At the r2SCAN0 level, calcite-type GaBO3 in R-3c shows a calculated minimum direct energy gap of 7.82 eV.

At the r2SCAN+U with independent particles and HSE06's gap, where absorption reaches 1 per μm level, RbCoF3 in Pm-3m, no. 221 (structure optimized with r2SCAN+U) shows a calculated optical (excitonic) gap of 6.24 eV.

According to revTPSS, Cr2(SO4)3 in R-3 (remark: in its own antiferromagnetic order) has a magnetization M of 0.0 μ_B/atom.

According to PET-MAD (a learned potential that was trained on r2SCAN), at its own relaxed structure and not DFT's, zinc blende ZnS has an E_f of -1.0 eV per atom. Experimentally, it has a formation enthalpy of -202.9 kJ/mol (sphalerite, 298 K).

At the LAK level, Tl2BiP2S7 in C2/c, no. 15 shows a length of lattice vector a of 23.607 Å, a unit-cell edge length b of 6.873 Å, a lattice parameter c of 19.168 Å and a ∠(a, c) of 120.57 degrees.

According to r2SCAN+D3, GdPd in Cmcm, no. 63 has a length of lattice vector a of 3.740 Å, a unit-cell edge length b of 10.591 Å and a lattice parameter c of 4.516 Å. Measurements on it find a = 3.736, b = 10.55, c = 4.548 Å (diffraction, on the paper's own axes).

At the MS2, Reuss's bound, as under hydrostatic pressure level, alpha-As shows a bulk modulus K of 40 GPa. As measured, it has a bulk modulus of 41.2 GPa (single crystal, single-crystal X-ray diffraction in helium at room temperature).

At the r2SCAN meta-GGA level, LaCoGe3 in I4mm shows a length of lattice vector a of 4.342 Å and a lattice parameter c of 9.855 Å. As measured, it has a = 4.35, c = 9.868 Å (diffraction).

At the MS2 level, HfRh in Pm-3m, no. 221 shows a length of lattice vector a of 3.229 Å. In the lab, it shows a = 3.227 Å (CsCl type, X-ray diffraction).

At the revPBE level, NaH3Se2O6 in P21/c, no. 14 (remark: it relaxed far from the starting structure) shows an E_f of -0.9 eV per atom. Measurements on it find a formation enthalpy of -1316.6 kJ/mol (single crystal, 298.15 K, solution/reaction calorimetry).

At the PBE0 level, C40 TaSi2 in P6422, no. 181 shows a length of lattice vector a of 4.769 Å and a lattice parameter c of 6.559 Å. In experiments on it, a = 4.78, c = 6.564 Å (hexagonal).

At the DFT-LDA level, Na3Sn2ClF6 in R-3c, no. 167 shows a length of lattice vector a of 5.551 Å and a lattice parameter c of 41.652 Å. In the lab, Na3Sn2ClF6 (R-3c) shows a = 5.741, c = 43.503 Å (296 K, X-ray diffraction).

According to BEEF-vdW, wurtzite MgTe has a length of lattice vector a of 4.628 Å and a lattice parameter c of 7.565 Å. As measured, MgTe (P63mc) has a = 4.54, c = 7.39 Å (wurtzite, 298 K).

At the r2SCAN meta-GGA level, chalcopyrite AgGaS2 in I-42d, no. 122 shows a calculated minimum direct energy gap of 1.57 eV. When AgGaS2 (I-42d) is measured, the band gap is 2.7 eV (300 K, thermal gap).

At the HSE06 hybrid DFT level, pyrochlore AgSbO3 shows an average volume per atom of 14 Å³ per atom. When AgSbO3 (Fd-3m) is measured, the volume is 13.44 Å³/atom (298 K, diffraction).

At the B3LYP level, rock-salt CoO in Fm-3m shows a clamped-ion dielectric permittivity ε(∞) of 5.22. Experiment gives CoO (Fm-3m) an electronic permittivity of 5.3 (295 K).

At the r2SCANh level, Cr2SiO4 in Fddd, no. 70 shows a calculated electronic band gap of 3.5 eV.

At the RPBE level, zincospiroffite (Zn2Te3O8) (remark: it relaxed far from the starting structure) shows a clamped-ion dielectric permittivity ε(∞) of 3.49.

At the DFT (PBEsol) level, B2 TlCl shows an average volume per atom of 27 Å³ per atom. As measured, it has a volume of 29.68 Å³/atom (diffraction).

At the HSEsol level, AlB2-type NbB2 shows an E_f of -0.8 eV per atom. Experimentally, it has a formation enthalpy of -219 kJ/mol, or -0.7566 eV/atom (298 K, calorimetry).

At the revPBE level, alpha-K2Hg3Sn2S8 shows an E_f of -0.5 eV per atom.

According to r2SCANh, KYbSiS4 in P21, no. 4 has an E_f of -1.6 eV per atom.

According to r2SCAN+rVV10, UAs2 in P4/nmm, no. 129 has a site-resolved spin magnetic moment of U of 1.87 Bohr magnetons. When it is measured, the ordered moment is 1.6 μB (tetragonal, for U, neutron diffraction).

At the vdW-DF2 level, NbBr5 in P-1, no. 2 shows an E_f of -0.9 eV per atom. Measurements on NbBr5 (phase not stated) find a formation enthalpy of -556.4 kJ/mol (298 K).

According to LAK, Fe3Al2Si4 in Cmcm, no. 63 has a length of lattice vector a of 3.647 Å, a unit-cell edge length b of 12.310 Å and a lattice parameter c of 10.080 Å. In the lab, it shows a = 3.669, b = 12.385, c = 10.147 Å (293 K, diffraction, on the paper's own axes).

According to r2SCAN0, LiNO3 in R-3c, no. 167 has a calculated electronic band gap of 6.5 eV.

At the B3LYP level, Rb3Ti3O(PO4)3(P2O7) in Pca21, no. 29 (with r2SCAN cell and atomic positions) shows a calculated electronic band gap of 4.6 eV. In experiments on it, the band gap is 3.54 eV (orthorhombic, UV-Vis diffuse reflectance).

According to revPBE+D3, Cs3Bi2Br9 in P-3m1, no. 164 has a calculated electronic band gap of 2.6 eV. In the lab, Cs3Bi2Br9 (P-3m1) shows a band gap of 2.56 eV (undoped).

According to optB86b-vdW, Ti3AlC2 in P63/mmc has a length of lattice vector a of 3.066 Å and a lattice parameter c of 18.562 Å. When it is measured, a = 3.078, c = 18.579 Å (312 MAX phase, polycrystal, XRD Rietveld refinement).

According to RPBE, FeBr2 in P-3m1, no. 164 (remark: it relaxed far from the starting structure) has an E_f of -0.4 eV per atom. In the lab, FeBr2 (P-3m1) shows a formation enthalpy of -246 kJ/mol (at 298 K, from enthalpies of reaction).

According to r2SCAN+D3, sphalerite ZnTe has an E_f of -0.5 eV per atom. In experiments on it, the formation enthalpy is -28.5 kcal/mol, or -0.618 eV/atom (298 K).

At the revPBE level, B4C in Cm (remark: in the model cell's axes, which needn't be the real crystal's) shows a C11 of 488 GPa, a C12 of 94.2 GPa, a C13 of 88.1 GPa, a C33 of 537 GPa, a C44 of 199 GPa and a C66 of 182 GPa.